Computed values

zirconium(IV) sulfide (#14), (010) surface, 9.5 Å film / PBE / ionization potential 4.12 eV [lab value: ZrS2 (P-3m1): ionisation energy 6.9 eV (single crystal, (001) face, photoemission threshold)]